## OsFeCa2O6 in P2_1/m, monoclinic
r2SCAN+U results
incompressibility: 176 GPa

## TiSnO4 in Pmma
r2SCAN+U results
incompressibility: 182 GPa

## Ir3OsBa2B4 in P-4m2, tetragonal
r²SCAN results
incompressibility: 106 GPa

## Ni2Ag3LiO6 in C2/m, monoclinic
r2SCAN+U results
incompressibility: 150 GPa

## Mo2C in Pbcn
DFT-LDA results
incompressibility: 330 GPa
lab value: bulk modulus = 307 GPa (by high-pressure x-ray diffraction)

## Co4Ni8Ga in C2/m
r²SCAN results
incompressibility: 212 GPa

## Al2Fe2SiB6 in Cmmm, orthorhombic
GGA-PBEsol results
incompressibility: 226 GPa

## SiPS in Pbam, orthorhombic
r²SCAN results
incompressibility: 40 GPa

## InLuS2 in R-3m, rhombohedral
r²SCAN results
incompressibility: 49 GPa

## Rb2AgVSe4 in Ibam
r2SCAN+rVV10 results
incompressibility: 22 GPa

## La8NiRh5 in I-4
r²SCAN results
incompressibility: 59 GPa

## TaAu2CuTe4 in P-42m, tetragonal
r²SCAN results
incompressibility: 31 GPa

## Al5GaSc2 in P4/mmm, tetragonal
r2SCAN+rVV10 results
incompressibility: 94 GPa

## erbium orthotantalate (ErTaO4) in P2/c, monoclinic
r²SCAN results
incompressibility: 163 GPa

## Sr3InB3O9 in R-3, rhombohedral
r²SCAN results
incompressibility: 89 GPa

## InY3Te6 in R3, rhombohedral
r²SCAN results
incompressibility: 46 GPa

## Ti3AlN4 in Pm-3m, cubic
r²SCAN results
incompressibility: 287 GPa

## Al3VO7 in R3m
r²SCAN results
incompressibility: 169 GPa

## Pt3Co in Cmmm, orthorhombic
r²SCAN results
incompressibility: 245 GPa

## GaZnSbTe in R3m, rhombohedral
r2SCAN+rVV10 results
incompressibility: 53 GPa

## AuAgK2 in Cmcm, orthorhombic
r2SCAN+rVV10 results
incompressibility: 24 GPa

## SnCdAgLiSe2S2 in C2, monoclinic
r²SCAN results
incompressibility: 43 GPa

## WTi2Mg2N5 in P6_3/mmc, hexagonal
r²SCAN results
incompressibility: 256 GPa

## ScAsTe in Pnma, orthorhombic
r²SCAN results
incompressibility: 73 GPa

## AlCuLa2O6 in R-3, rhombohedral
r2SCAN+U results
incompressibility: 181 GPa

## SrPd2Al2 in I4/mmm
GGA-PBEsol results
incompressibility: 75 GPa

## Te2O5 in C2/c
r2SCAN+rVV10 results
incompressibility: 66 GPa

## ZrMgTe2 in P6_3/mmc, hexagonal
r2SCAN+rVV10 results
incompressibility: 71 GPa

## SnHgCs2Se4 in I-42m, tetragonal
r2SCAN+rVV10 results
incompressibility: 23 GPa

## Pt3KP in P4mm, tetragonal
GGA-PBEsol results
incompressibility: 143 GPa

## B2 IrSc
GGA-PBEsol results
incompressibility: 185 GPa

## Sn3Ni in P6_3/m, hexagonal
r²SCAN results
incompressibility: 65 GPa